Calculated properties

r2SCAN+rVV10 predicts that Ca2Sc3Sb4 in #14 has a magnetic moment of 0.10 μB/atom.
r2SCAN meta-GGA predicts that Fe4NiRh in #12 has a magnetic moment of 2.26 μB/atom.
r2SCAN meta-GGA gives Cu2MnS3 in #43 a magnetic moment of 0.50 μB/atom.
r2SCAN meta-GGA gives Fe4Rh5Pd2 in #12 a magnetic moment of 1.73 μB/atom.
r2SCAN meta-GGA gives FeNiCu2 in #99 a magnetic moment of 0.88 μB/atom.
r2SCAN+U predicts that FrMnHP3O10 in #5 has a magnetic moment of 0.00 μB/atom.
r2SCAN meta-GGA predicts that CsBaCrH6 in #156 has a magnetic moment of 0.00 μB/atom.
r2SCAN meta-GGA gives Cs4TlCa3F12 in Im-3m a magnetic moment of 0.00 μB/atom.
r2SCAN+U gives A-site-ordered perovskite YbCu3Mn4O12 a magnetic moment of 0.55 μB/atom.
r2SCAN+U predicts that Sr2Y2Cu2O7 in #46 has a magnetic moment of 0.00 μB/atom.
r2SCAN+U gives PbCuCoF6 in #15 a magnetic moment of 0.00 μB/atom.
r2SCAN+U+rVV10 predicts that Rb2MnInBr6 in Fm-3m has a magnetic moment of 0.00 μB/atom.
r2SCAN+U predicts that Tl2PbUBr8 in #2 has a magnetic moment of 0.17 μB/atom.
r2SCAN meta-GGA predicts that Ti4Cr2Al3C3 in #15 has a magnetic moment of 0.00 μB/atom.
r2SCAN+rVV10 predicts that TlMnSbS3 in #11 has a magnetic moment of 0.00 μB/atom.
r2SCAN+rVV10 gives Ti5S8 in #6 a magnetic moment of 0.00 μB/atom.
r2SCAN+U predicts that NaAgNpCl6 in P-31c has a magnetic moment of 0.33 μB/atom.
r2SCAN+rVV10 gives KLiNpSe3 in P21/m a magnetic moment of 0.00 μB/atom.
r2SCAN meta-GGA predicts that GdPdCd in #189 has a magnetic moment of 2.50 μB/atom. As measured, GdPdCd (P-62m) has a net moment of 2.43 μB/atom (give or take 0.1, in a field of 5 T, at 4.2 K, by magnetisation measurements).
r2SCAN+rVV10 gives CsEuBi in #129 a magnetic moment of 2.33 μB/atom.
r2SCAN meta-GGA gives Li4AgNp3Se8 in #166 a magnetic moment of 0.62 μB/atom.
r2SCAN+U predicts that SnV3O8 in #1 has a magnetic moment of 0.25 μB/atom.
r2SCAN meta-GGA gives ZrVFe4 in #216 a magnetic moment of 0.98 μB/atom.
r2SCAN+rVV10 gives NaLiSbCl6 in #163 a magnetic moment of 0.11 μB/atom.